Simulation summary

- monticellite (calcium magnesium orthosilicate): HSE06 hybrid DFT heat of formation -3.07 eV/atom [expt.: formation enthalpy = -2263.1 kJ/mol (monticellite, 298 K)]
- orthorhombic Cl9Nb2S4Tl5 (space group Immm): DFT (PBE) magnetic moment per atom 0.00 μB per atom
- rhombohedral I2Sc2Te (space group R-3m): r2SCAN+rVV10 average volume per atom 30.3 Å3/atom
- MgCrO2 (space group C2/m): r2SCAN+U density 4.41 g/cc, energy relative to competing phases 141 meV/atom
- triclinic I2P4S5 (space group P1): r2SCAN+rVV10 heat of formation -0.08 eV/atom
- monoclinic B6O11Sr2 (space group C2): DFT (PBE) calculated VBM–CBM gap 4.94 eV
- rhodochrosite (MnCO3) (space group R-3c): G0W0@r2SCAN minimum direct quasiparticle gap within a single spin channel (G_0W_0, r²SCAN starting point) 6.44 eV, exchange splitting of the conduction band minimum from G0W0 on top of r2SCAN 0.00 eV, fundamental gap from single-shot GW on top of r²SCAN 6.34 eV, valence band edge spin splitting (G0W0 on r2SCAN) 0.00 eV
- tetragonal Ir11Ta7Ti2 (space group P4/mmm): DFT (PBE) magnetic moment per atom 0.00 μB per atom
- orthorhombic Fe3Li2O8V (space group Imm2): HSE06 hybrid DFT average volume per atom 10.2 Å3/atom
- cubic FeGa2Ni (space group Fm-3m): r2SCAN meta-GGA heat of formation -0.18 eV/atom
- tetragonal B2MnRe2 (space group P4/mbm): r2SCAN meta-GGA average volume per atom 10.4 Å3/atom
- BiOF (space group Cmcm): HSE06 hybrid DFT calculated VBM–CBM gap 4.64 eV [expt.: BiOF (P4/nmm): optical gap = 3.67 eV (from a Tauc plot for an indirect gap, at an unstated temperature, by diffuse reflectance, on a powder)]
- trigonal Bi2Se2Te (space group P3m1): r2SCAN+rVV10 heat of formation -0.38 eV/atom [expt.: Bi2Se2Te (R-3m): formation enthalpy = -128 kJ/mol]
- joséite-B (Bi4STe2): r2SCAN+D4 density 8.06 g/cc, energy relative to competing phases 7 meV/atom, D(EF) 0.02 per eV per atom [expt.: density = 8.44 g/cm³ (joséite-B)]
- Sr2Bi2Ti2OF2 (space group I4/mmm): r2SCAN meta-GGA maximum on-site magnetic moment 0.56 μB, spontaneous magnetization 0.00 T, modulus of the electron spin polarization P(EF) 0.0 %, energy gain of the FM state over the most stable alternative spin configuration -34 meV per magnetic atom
- tetragonal FeO4Si (space group I-4): r2SCAN+U maximum on-site magnetic moment 3.17 μB, spontaneous magnetization 0.00 T, energy gain of the FM state over the most stable alternative spin configuration -8.1 meV per magnetic atom